Computed values

[SevenNet-0 (machine-learned potential)] LaLuAl2O6 (I-42m, tetragonal): cell volume per atom = 11 A^3/atom
[PBEsol] CsRbHfF6 (P3m1, trigonal): cell volume per atom = 18 A^3/atom
[rVV10] Ge2VBiS5 (P3m1): cell volume per atom = 22 A^3/atom
[PBEsol] Mg2CdZn3O6 (Pmmm, orthorhombic): cell volume per atom = 10 A^3/atom
[PBEsol] Ga2AlN3 (P3m1, trigonal), (0001) in-plane biaxial strain of +0.75%: cell volume per atom = 11 A^3/atom
[WC] CsKWF6 (I-4m2, tetragonal): cell volume per atom = 19 A^3/atom
[vdW-DF-cx] PbSnS2 (Cm) (remark: doubtful): cell volume per atom = 26 A^3/atom
[rev-vdW-DF2] TlI (Cmcm, orthorhombic): cell volume per atom = 39 A^3/atom [measured: volume 38.86 Å³/atom (diffraction)]